DFT results

At the r2SCAN meta-GGA level, Sr4IrPd (C2/c) shows a calculated band gap with spin-orbit coupling of 0.00 eV. At the r2SCAN meta-GGA level, hexagonal AlZnHf4C2 (No. 187) shows a calculated band gap with spin-orbit coupling of 0.00 eV. At the r2SCAN meta-GGA level, Sr2PtAu3Zn4 (P-4m2) shows a calculated band gap with spin-orbit coupling of 0.00 eV. At the HSE06 hybrid DFT level, rhombohedral AlInO2 (No. 166) shows a calculated band gap with spin-orbit coupling of 0.38 eV and a calculated least direct gap with spin-orbit coupling of 0.38 eV. At the r2SCAN+rVV10 level, hexagonal Pb3Tl5Br12 (No. 189) shows a calculated band gap with spin-orbit coupling of 0.00 eV. At the r2SCAN meta-GGA level, cubic SnCu4Mn (No. 216) shows a calculated band gap with spin-orbit coupling of 0.00 eV. At the r2SCAN+rVV10 level, rhombohedral Y3CaSr4Te8 (No. 166) shows a calculated band gap with spin-orbit coupling of 0.00 eV. According to HSE06 hybrid DFT, hexagonal TaGaSe2 (No. 187) has a calculated band gap with spin-orbit coupling of 0.00 eV. At the r2SCAN meta-GGA level, orthorhombic PtZrMg (No. 62) shows a calculated band gap with spin-orbit coupling of 0.00 eV. At the r2SCAN+rVV10 level, rhombohedral Bi2YLa (No. 166) shows a calculated band gap with spin-orbit coupling of 0.00 eV. According to r2SCAN+U, CuFeIrO6 (P-31c) has a calculated band gap with spin-orbit coupling of 0.00 eV. At the r2SCAN meta-GGA level, rhombohedral AmNp3O8 (No. 166) shows a calculated band gap with spin-orbit coupling of 0.00 eV. At the r2SCAN meta-GGA level, hexagonal Co3MnHf2 (No. 194) shows a calculated band gap with spin-orbit coupling of 0.00 eV. At the r2SCAN meta-GGA level, tetragonal SnNi4Sr2Sb3 (No. 115) shows a calculated band gap with spin-orbit coupling of 0.00 eV. According to r2SCAN meta-GGA, cubic GaFe4Ta (No. 216) has a calculated band gap with spin-orbit coupling of 0.00 eV. At the r2SCAN meta-GGA level, orthorhombic AuFeZr3 (No. 69) shows a calculated band gap with spin-orbit coupling of 0.00 eV. According to HSE06 hybrid DFT, monoclinic Y6Ge2TeS3 (No. 12) has a calculated band gap with spin-orbit coupling of 0.00 eV. At the r2SCAN meta-GGA level, rhombohedral AlInAu2 (No. 166) shows a calculated band gap with spin-orbit coupling of 0.00 eV. According to r2SCAN meta-GGA, orthorhombic Au2La5Ge2 (No. 64) has a calculated band gap with spin-orbit coupling of 0.00 eV. At the r2SCAN meta-GGA level, tetragonal Re2Ce3N6 (No. 139) shows a calculated band gap with spin-orbit coupling of 0.00 eV. At the r2SCAN meta-GGA level, Nb2AuAl3 (P63/mmc) shows a calculated band gap with spin-orbit coupling of 0.00 eV. According to r2SCAN+rVV10, monoclinic Y4SiBiSe2 (No. 10) has a calculated band gap with spin-orbit coupling of 0.00 eV. At the r2SCAN+rVV10 level, VMoTeSe3 (P3m1) shows a calculated band gap with spin-orbit coupling of 0.00 eV. According to r2SCAN+rVV10, hexagonal HgKAs (No. 194) has a calculated band gap with spin-orbit coupling of 0.00 eV. In the lab, HgKAs (P63/mmc) shows a band gap of 0.14 eV (single crystal, thermal activation fit of resistivity).